Computed values

* wurtzite ZnO (space group P63mc): PBEsol+D3 calculated widest gap in the density of states around EF 0.694 eV, calculated E_gap (HOMO-LUMO) 0.694 eV [lab value: band gap 3.37 eV (300 K)]
* rhombohedral Sr₄N₂BrI (space group R-3m), substitutional P on the N site, 1 in 8: HSEsol calculated widest gap in the density of states around EF 2.548 eV, calculated E_gap (HOMO-LUMO) 2.548 eV
* monoclinic Ga₂AlNP₂ (space group Cm), neutral Ga-on-Al antisite (next to 1 N), 36-atom cell: r2SCAN-L calculated widest gap in the density of states around EF 0.227 eV, calculated E_gap (HOMO-LUMO) 0.227 eV
* monoclinic monocalcium dialuminate (space group C2/c), substitutional Ge on the O site (site 1 of 4), 1 in 28: r2SCAN+D3(BJ) calculated widest gap in the density of states around EF 1.951 eV, calculated E_gap (HOMO-LUMO) 1.951 eV
* tetragonal cuprous aluminum tetrabromide (space group P-42c), substitutional Zn on the Al site, 1 in 4: BEEF-vdW calculated widest gap in the density of states around EF 2.741 eV, calculated E_gap (HOMO-LUMO) 0.000 eV [lab value: undoped CuAlBr4 (P-42c): optical gap 4.39 eV (powder, diffuse reflectance onset)]
* monoclinic Al₇P₄As₃ (space group Cm), neutral Al vacancy (site 4 of 7), 42-atom cell: r²SCAN calculated widest gap in the density of states around EF 1.162 eV, calculated E_gap (HOMO-LUMO) 0.196 eV
* Bi₅SbS₃Te₆, neutral S vacancy (site 2 of 3) in a sheet, 30-atom cell: HSE03 (remark: doubtful: the cells may differ in a second way, such as a distortion that only some of them made, so their differences needn't come from the stated change) calculated widest gap in the density of states around EF 1.069 eV, calculated E_gap (HOMO-LUMO) 1.069 eV
* trigonal TiSnSe₄ (titanium tin selenide) (space group P-3m1): HSE06+D3(BJ) calculated widest gap in the density of states around EF 0.370 eV, calculated E_gap (HOMO-LUMO) 0.370 eV
* 1T-hafnium(IV) sulfide (space group P-3m1): HSE06 calculated widest gap in the density of states around EF 1.855 eV, calculated E_gap (HOMO-LUMO) 1.855 eV [lab value: band gap 1.9 eV]
* tetragonal ordered CdS₀.₂₅Te₀.₇₅ (space group P-4m2): PBEsol calculated widest gap in the density of states around EF 0.536 eV, calculated E_gap (HOMO-LUMO) 0.536 eV
* monoclinic La₂YScO₆ (lanthanum yttrium scandium oxide) (space group Pm), neutral O vacancy (site 3 of 6), 30-atom cell: HSE06 calculated widest gap in the density of states around EF 3.310 eV, calculated E_gap (HOMO-LUMO) 1.651 eV
* tetragonal Y₃Sc₄InN₈ (yttrium scandium indium nitride) (space group P-4m2): DD-RSH-CAM calculated widest gap in the density of states around EF 1.485 eV, calculated E_gap (HOMO-LUMO) 1.485 eV
* trigonal Li₂BaSrSb₂ (lithium barium strontium antimonide) (space group P-3m1), neutral Sr-on-Li antisite, 24-atom cell: r²SCAN calculated widest gap in the density of states around EF 1.169 eV, calculated E_gap (HOMO-LUMO) 0.000 eV
* Cd5STe4 (space group I-4m2), neutral Te interstitial, 30-atom cell: DD-r2SCANH calculated widest gap in the density of states around EF 1.486 eV, calculated E_gap (HOMO-LUMO) 1.486 eV
* Ca2SnGeTe4 (space group P2/m), Pb substituting for Sn, 1 in 4: HISS calculated widest gap in the density of states around EF 1.843 eV, calculated E_gap (HOMO-LUMO) 1.843 eV
* trigonal MoZnInF₆ (molybdenum zinc indium fluoride) (space group P312), neutral interstitial Zn, 27-atom cell: HSE06 calculated widest gap in the density of states around EF 2.786 eV, calculated E_gap (HOMO-LUMO) 2.786 eV, M_tot per cell 9 Bohr magnetons, maximum atom-resolved spin moment 1.979 Bohr magnetons
* keatite (silicon(IV) oxide), substitutional P on the Si site (site 1 of 2), 1 in 12: PBEsol calculated widest gap in the density of states around EF 5.353 eV, calculated E_gap (HOMO-LUMO) 0.000 eV [lab value: undoped SiO2 (phase not stated): band gap 9.0 eV (300 K)]
* YInO3 (space group P63cm): r2SCAN0 calculated widest gap in the density of states around EF 4.576 eV, calculated E_gap (HOMO-LUMO) 4.576 eV [lab value: band gap 3.8 eV (powder, diffuse reflectance edge)]
* cubic Sr₂ZrGeO₆ (space group Fm-3m): HSE06 calculated widest gap in the density of states around EF 5.934 eV, calculated E_gap (HOMO-LUMO) 5.934 eV
* MgIn2SnO6 (space group R3), neutral Xe interstitial, 40-atom cell: DSH calculated widest gap in the density of states around EF 3.893 eV, calculated E_gap (HOMO-LUMO) 3.893 eV
* Ag2HgI4 (space group I-4): r2SCANh calculated widest gap in the density of states around EF 2.182 eV, calculated E_gap (HOMO-LUMO) 2.182 eV [lab value: Ag2HgI4 (I-4): band gap 2.45 eV (nanostructure, diffuse reflectance)]
* CaMnCl₄ (calcium manganese chloride), isolated sheet: PBEsol calculated widest gap in the density of states around EF 1.987 eV, calculated E_gap (HOMO-LUMO) 1.987 eV
* La3ScO6 (space group Amm2), neutral Sc-on-La antisite (site 2 of 2), 30-atom cell: mTASK calculated widest gap in the density of states around EF 5.326 eV, calculated E_gap (HOMO-LUMO) 5.326 eV
* NaYP2O7 (space group P21): HSE06 calculated widest gap in the density of states around EF 7.154 eV, calculated E_gap (HOMO-LUMO) 7.154 eV
* B-Nb2O5 (space group C2/c), Ge substituting for O (next to 3 Nb), 1 in 20: vdW-DF calculated widest gap in the density of states around EF 1.751 eV, calculated E_gap (HOMO-LUMO) 0.363 eV [lab value: undoped Nb2O5 (amorphous): band gap 3.4 eV]
* InGa2As3 (space group P31m), Sb substituting for As (next to 4 Ga), 1 in 18: r2SCANh+SOC calculated widest gap in the density of states around EF 0.784 eV, calculated E_gap (HOMO-LUMO) 0.784 eV
* monoclinic Li₂SnS₃ (lithium tin sulfide) (space group C2/c), neutral Sn vacancy (site 2 of 2), 24-atom cell: HSE06 calculated widest gap in the density of states around EF 1.079 eV, calculated E_gap (HOMO-LUMO) 0.000 eV, M_tot per cell 4 Bohr magnetons, maximum atom-resolved spin moment 0.443 Bohr magnetons [lab value: undoped Li2SnS3 (monoclinic, C2/c): band gap 2.38 eV]
* rhombohedral ThFeH₆ (thorium iron hydride) (space group R-3m): mBJ calculated widest gap in the density of states around EF 2.211 eV, calculated E_gap (HOMO-LUMO) 2.211 eV
* CsFeI4 (space group P21/c), S substituting for I (site 4 of 4), 1 in 16: HSE06 (remark: not the ground state) calculated widest gap in the density of states around EF 1.811 eV, calculated E_gap (HOMO-LUMO) 1.811 eV, M_tot per cell 19 Bohr magnetons, maximum atom-resolved spin moment 3.847 Bohr magnetons
* trigonal In₄Ga₄P₃As₅ (space group P3m1): HSE03 calculated widest gap in the density of states around EF 0.420 eV, calculated E_gap (HOMO-LUMO) 0.420 eV
* cubic trihafnium tetranitride: AM05+U+SOC calculated widest gap in the density of states around EF 0.886 eV, calculated E_gap (HOMO-LUMO) 0.886 eV [lab value: band gap 1.8 eV (cubic (c-Hf3N4))]
* orthorhombic KH₂N (space group P2₁2₁2), neutral interstitial N, 32-atom cell: ωB97X calculated widest gap in the density of states around EF 7.826 eV, calculated E_gap (HOMO-LUMO) 7.826 eV, M_tot per cell 1 Bohr magnetons, maximum atom-resolved spin moment 0.336 Bohr magnetons